First-principles data

Formula; Symmetry; System; Functional; Result; observed
orthorhombic FeNi; No. 51; same cell size and shape as FePd; DFT (PBEsol); "density of states within about 0.2 eV of the Fermi energy 1.099 states/eV per atom; average Fermi velocity 2.587 10⁵ m/s; degree of spin polarisation around EF -67.05 %; maximum site-projected spin moment 2.867 Bohr magnetons; magnetocrystalline anisotropy per atom (positive favours an easy axis over an easy plane) 0.092 meV/atom; magnetocrystalline anisotropy constant K (K > 0 for an easy axis) 1.125 MJ/m³"; "unstrained FeNi (L1_0, P4/mmm): magnetic anisotropy constant 1.3 MJ/m³ (uniaxial Ku, partially ordered, order parameter 0.4); unstrained FeNi (alloy, Fm-3m): ordered moment 2.6 μB (for Fe, neutron diffuse scattering)"
CsCl-type YP; -; -; HSE06 hybrid DFT; density of states within about 0.2 eV of the Fermi energy 0.232 states/eV per atom; -
tetragonal WCo2Cu; No. 139; -; optB86b-vdW; "density of states within about 0.2 eV of the Fermi energy 0.553 states/eV per atom; average Fermi velocity 3.906 10⁵ m/s"; -
tetragonal Co2Al3; No. 139; under 1.5 GPa pressure; BLYP; "density of states within about 0.2 eV of the Fermi energy 0.443 states/eV per atom; degree of spin polarisation around EF 0.39 %; maximum site-projected spin moment 0.525 Bohr magnetons"; -
rhombohedral Rh; No. 166; under 6 GPa pressure; r2SCAN meta-GGA; "density of states within about 0.2 eV of the Fermi energy 1.440 states/eV per atom; average Fermi velocity 4.214 10⁵ m/s"; -
Ti3HfCN3; P4/mmm; -; vdW-DF2; density of states within about 0.2 eV of the Fermi energy 0.447 states/eV per atom; -
cubic LuPd2Sb; No. 225; -; PBEsol+SOC; "density of states within about 0.2 eV of the Fermi energy 0.282 states/eV per atom; average Fermi velocity 5.422 10⁵ m/s"; -
tetragonal SnGe9; No. 119; -; r2SCAN meta-GGA; density of states within about 0.2 eV of the Fermi energy 0.012 states/eV per atom; -